Q: What does PET-OMAD-S (machine-learned potential) give for PbSi5 in C2/m (-1.2% biaxial strain in the (001) plane)?
A: The volume is 22 Å³ per atom.

Task: estimate the HSE result for TlSbF4 in C2.
Answer: volume 22 Å³ per atom
In experiments on TlSbF4 (P21/c), the volume is 18.04 Å³/atom (diffraction).

Q: What does r²SCAN give for Li$_{2}$AgF$_{3}$ in Immm?
A: The mean electron effective mass is 0.70 electron masses.

Q: What does GGA-PBEsol give for CaMg$_{3}$Ta$_{2}$N$_{6}$ in P1 (in the unit cell of CaMg$_{3}$As$_{2}$N$_{6}$) (remark: without LO-TO splitting)?
A: The highest zone-center phonon frequency is 916 cm⁻¹.

Task: estimate the PET-OMat-S+D3(BJ) (machine-learned potential) result for ordered Sc$_{0.75}$In$_{0.125}$Ga$_{0.125}$N in R3m.
Answer: bulk modulus 200 GPa

Task: estimate the HSE result for AgBSe$_{2}$ in C2/m.
Answer: density of states within about 0.2 eV of the Fermi level 0.250 states/eV per atom

Task: estimate the WC result for LaIrCo$_{2}$ in C2/m.
Answer: net magnetic moment 0.5 μB per atom

Task: estimate the HSE06+D3(BJ) result for CdI2-type hafnium diselenide (+0.75% equibiaxial strain in (0001)).
Answer: calculated smallest direct gap 2.212 eV
Experimentally, unstrained HfSe2 (1T, P-3m1) has a smallest direct gap of 2.02 eV (reflectivity).

Q: What does PBEsol+DMFT give for ZrV2CN2 in Imm2?
A: The largest lasting moment of a d shell in the paramagnet is 0.459 μB, the largest instantaneous moment of a d shell is 1.815 μB and the mass enhancement of the quasiparticles is 1.504.

Task: estimate the G0W0+BSE result for SrCa$_{5}$O$_{6}$ in C2/m (-1% equibiaxial strain in (001)).
Answer: refractive index at 589 nm with excitons 1.938

Q: What does SevenNet-l3i5 (machine-learned potential) give for Ba$_{2}$ZrSnO$_{6}$ in Fm$\bar{3}$m?
A: The volume is 15 Å³ per atom.

Q: What does r²SCAN give for HfNb2Mo in P4/mmm (+1.5% shear strain between [001] and [100])?
A: The mean distance to the nearest neighbour is 2.807 Å, the shortest distance from Nb to its first shell of neighbours is 2.745 Å and the longest distance from Nb to its first shell of neighbours is 3.247 Å.

Q: What does GGA-PBEsol give for VCu$_{3}$ in Fm$\bar{3}$m?
A: The formation energy is 0.1 eV per atom.

Task: estimate the r²SCAN result for Cs$_{2}$AgRhCl$_{6}$ in P$\bar{3}$m1 (+1% equibiaxial strain in (10$\bar{1}$0)).
Answer: static dielectric constant 6

Task: estimate the GGA-PBEsol result for InGa$_{2}$P$_{3}$ in Imm2 (remark: without LO-TO splitting).
Answer: highest zone-center phonon frequency 374 cm⁻¹

Task: estimate the DFT-LDA result for Cs$_{2}$KIn$_{2}$I$_{5}$ in C2/m.
Answer: mean electron effective mass 0.67 electron masses

Task: estimate the r²SCAN result for RbLiCdO$_{2}$ in C2/m (remark: without LO-TO splitting).
Answer: highest zone-center phonon frequency 510 cm⁻¹

Task: estimate the r²SCAN result for NaSeO$_{4}$ in P$\bar{1}$.
Answer: lowest optical phonon at the zone centre (negative if imaginary) 83.93 cm⁻¹, mean electronic relative permittivity 2.559 and long-wavelength refractive index (mean over directions) 1.600

Task: estimate the r²SCAN result for Sc$_{6}$Se$_{3}$TeO$_{2}$ in C2/m.
Answer: density 5.107 g/cm³, mean distance to the nearest neighbour 2.451 Å, lattice constant a 6.401 Å, lattice constant b 11.06 Å, lattice constant c 6.490 Å and β of the conventional cell 109.4 °

Q: What does evGW@r²SCAN give for PbZn$_{4}$Te$_{2}$Se$_{3}$ in Cm?
A: The calculated smallest direct gap is 2.328 eV.

Q: What does GGA-PBEsol give for RbSnH in Ama2 (in the unit cell of KSnH)?
A: The lowest optical phonon at the zone centre (negative if imaginary) is 51.21 cm⁻¹.

Task: estimate the MACE-MPA-0 (machine-learned potential) result for AgCuMgSnTe4 in I-4.
Answer: elastic constant C44 17.19 GPa, Poisson's ratio (Hill average) 0.351, longitudinal speed of sound in a polycrystal 3.211 km/s, transverse speed of sound in a polycrystal 1.537 km/s and elastic Debye temperature 161.1 K

Q: What does r²SCAN give for LiC in Immm?
A: The formation energy is -0.2 eV per atom.
Experiment gives LiC (Immm) a formation enthalpy of -14.2 kcal/mol for Li2C2, or -0.154 eV/atom (orthorhombic).

Task: estimate the GGA-PBEsol result for ordered Ba$_{0.25}$Sr$_{0.5}$Ca$_{0.25}$Se in Cmmm (+1.5% equibiaxial strain in (010)).
Answer: energy relative to the unstrained cell 4.531 meV/atom and mean in-plane stress, positive in tension 1.556 GPa

Task: estimate the MACE-MPA-0 (machine-learned potential) result for lead metaniobate in C2/m (-3% equibiaxial strain in (001)).
Answer: lowest optical phonon at the zone centre (negative if imaginary) 55.35 cm⁻¹

Q: What does HSE give for monoclinic Y2O3 in C2/m?
A: The calculated smallest direct gap is 5.823 eV.
Experiment gives Y2O3 (Ia-3) an optical gap of 5.61 eV (polycrystal, Tauc analysis of the UV absorption edge).

Task: estimate the HSE result for Cs$_{3}$HF$_{2}$ in P$\bar{3}$m1.
Answer: mean electron effective mass 0.49 electron masses

Q: What does HSE give for ordered Ba$_{0.5}$Sr$_{0.25}$Ca$_{0.25}$ in P4mm (remark: doubtful: it includes the strain energy of another functional's geometry)?
A: The formation energy is 0.0 eV per atom.

Q: What does HSE give for Ir$_{3}$PtSn$_{8}$ in Pm$\bar{3}$m?
A: The volume is 21 Å³ per atom.

Q: What does HSE06+BSE give for geikielite (magnesium titanate) in R$\bar{3}$ (-4.5% [0001] uniaxial strain, lateral dimensions fixed)?
A: The binding energy of the lowest direct exciton is 0.913 eV, the energy of the lowest bright exciton is 4.438 eV and the refractive index at 589 nm with excitons is 2.255.
In experiments on unstrained MgTiO3 (geikielite (hexagonal), R-3), the refractive index is 2.19 (mean index).

Q: What does HSE give for Ti$_{7}$Au in P4/mmm?
A: The calculated band gap is 0.0 eV.

Q: What does HSE give for chalcopyrite CuGaSe2 in I-42d (at 2 GPa)?
A: The calculated smallest direct gap is 1.468 eV.
When CuGaSe2 (chalcopyrite, I-42d) at ambient pressure is measured, the band gap is 1.63 eV (298 K, one of two listed values).